DFT results

Task: estimate the revPBE result for CsInCl3 (I4/m).
Answer: computed electronic band gap 2.06 eV
In the lab, it shows an optical gap of 3.0 eV (charge-ordered distorted double perovskite, 300 K, optical absorbance).

Q: What does B3LYP give for Li2B4O7 (I41cd)?
A: The computed electronic band gap is 7.63 eV.
Experimentally, it has an optical gap of 7.3 eV (absorption edge).

Task: estimate the PBE0 result for ErPdSb (F-43m).
Answer: a 6.512 Å
When it is measured, a = 6.472 Å (single crystal, single-crystal X-ray diffraction).

Task: estimate the SCAN result for CeRhAs (Pnma).
Answer: isotropic shear modulus 36.7 GPa, tensile modulus (isotropic) 99.6 GPa, isotropic Poisson's ratio 0.358, C$_{11}$ 126 GPa, C$_{12}$ 63.7 GPa and C$_{13}$ 89.2 GPa